Computed values

At the the study of a defect in HSE06 (on r2SCAN+rVV10's structures) level, a Cd atom occupying an Ag lattice site in Ag2O11Ta4 in R-3c, #167 shows a dopant donor level below the CBM (HSE06) of 0.40 eV, an acceptor transition level of the defect above the valence band maximum (HSE06) of 3.86 eV and a deepest defect level from the nearest band edge (HSE06) of 0.40 eV.
According to r²SCAN, CdCsPSe2Th in Cmcm, #63 has an ε_∞ (r2SCAN) of 6.09.
At the r2SCAN+U+rVV10 level, Cu3O4 in C2/m shows an E_form of -0.5 eV per atom.
At the r²SCAN level, Pd5GeTe2 in I4/mmm shows a volume of 19 Å3/atom.
According to r2SCAN+U, NiO in Fm-3m, #225 has a bulk modulus B_0 of 213 GPa. Experiment gives it a bulk modulus of 190 GPa (rocksalt).
According to r²SCAN, Li2O in P4/nmm, #129 has a volume of 8 Å3/atom. In the lab, Li2O (Fm-3m) shows a volume of 8.18 Å³/atom (diffraction).
According to revTPSS, CoLa3Si5 in R32, #155 has a volume of 21 Å3/atom.
At the r2SCAN+rVV10 level, Li2ZnSiS4 in Pmn21 shows a ρ of 2.57 g/cm³, an energy above the lowest-energy combination of other phases of 10 meV atom⁻¹ and an atomization energy per atom of 3.92 eV per atom.
At the r2SCAN+rVV10 level, CsF12K3Mg4 in Cmcm, #63 shows a weighted surface energy γ̄ (Wulff shape) of 0.35 J m⁻², a percentage of total facet area from the dominant form in the equilibrium morphology of 63 %, a Wulff shape flatness of 3.43, an elongation of the crystal's equilibrium form of 1.02, an equilibrium morphology sphericity of 0.67 and a formation energy of a 5 nm nanoparticle of -3.539 eV per atom.
According to r2SCAN+rVV10, defect chalcopyrite Ga2Te4Zn has a volume of 30 Å3/atom.
According to r²SCAN, Ba3In2O9W in P-3m1, #164 has a volume of 14 Å3/atom.
At the r²SCAN level, InS3Y(111) in Pnma, #62 (remark: perhaps lowered by a distortion) shows an E_surf of 0.7 J m⁻².
According to r2SCAN+rVV10, Ac3GeKTe3 in I4132, #214 has an E_form of -1.6 eV per atom.
According to r²SCAN, AlRe5V3W(001) in I4/mmm, #139 has an E_surf of 3.4 J m⁻².
According to HSE, CaHf2MgO6 in Pmc21, #26 has a calculated energy gap of 6.3 eV.
At the HSE level, wurtzite AsB shows a calculated smallest direct band-gap energy E_g,dir of 3.00 eV, a calculated fundamental gap including spin–orbit effects of 1.69 eV, a ρ of 5.25 g/cm³ and an energy above the lowest-energy combination of other phases of 24 meV atom⁻¹. When AsB (F-43m) is measured, the smallest direct gap is 4.12 eV (298 K, ellipsometry) and the density is 5.22 g/cm³. When AsB (cubic (zinc blende), F-43m) is measured, the band gap is 1.82 eV (single crystal, 300 K, UV-visible absorption).